With PBE+D3(BJ)-ATM, we obtain for Sc3AlN4 in P4/mmm a volume of 10.6 A^3/atom.
With PBEsol, we obtain for Ag3Cd in Pnnm (+0.5% biaxial strain in the (100) plane) a volume of 17.4 A^3/atom.
Experimentally, Mo3Si (Pm-3n) has a volume of 14.58 Å³/atom (diffraction). Calculations on A15 Mo₃Si in Pm3̄n with PET-OMAD-S (machine-learned potential) yield a volume of 14.3 A^3/atom.
With r2SCAN+rVV10, we obtain for WMo₃Se₂Te₆ in P3m1 (-2.4% (0001) biaxial strain) a volume of 23.5 A^3/atom.
With PBE, we obtain for Ca3TiCP2 in P-6m2 a volume of 22.3 A^3/atom.
Calculations on ordered In₀.₅Al₀.₅Sb in P3m1 with PBEsol yield a volume of 31.8 A^3/atom.
Calculations on Sm₃Ni₄Ge₄ (samarium nickel germanide) in I4̄3m with PBE yield a volume of 18.1 A^3/atom.
With PBE, we obtain for ordered Ga₀.₅Al₀.₅Bi in P4̄m2 a volume of 33.5 A^3/atom.
Calculations on WMoS₂Se₂ in P3m1 with GFN1-xTB (tight binding) yield a volume of 18.3 A^3/atom.
With PBE+D3(BJ), we obtain for CaSnF₄ (calcium tin fluoride) in P4/nmm a volume of 15.1 A^3/atom.
With r2SCAN, we obtain for ε-FeSi in P2₁3 a volume of 10.7 A^3/atom.
With PBE+U, we obtain for Ni₃O₄ (nickel oxide) in Fd3̄m (+3% (001) biaxial strain) a volume of 9.3 A^3/atom.
Experimentally, unstrained AlN (P63mc) has a volume of 10.43 Å³/atom (diffraction). With PBE, we obtain for AlN in Fm-3m (+2% biaxial strain in the (111) plane) a volume of 8.7 A^3/atom.
Calculations on CSi₄ in R3̄m with PBEsol yield a volume of 15.7 A^3/atom.
In experiments on unstrained InAs (F-43m), the volume is 27.79 Å³/atom (diffraction). Calculations on rock-salt InAs in Fm-3m (+0.8% uniaxial strain along [110]) with PBEsol yield a volume of 22.7 A^3/atom.
With PET-OMat-S (machine-learned potential), we obtain for BaBiO2Cl in Cmcm (-2% biaxial strain in the (001) plane) a volume of 22.4 A^3/atom.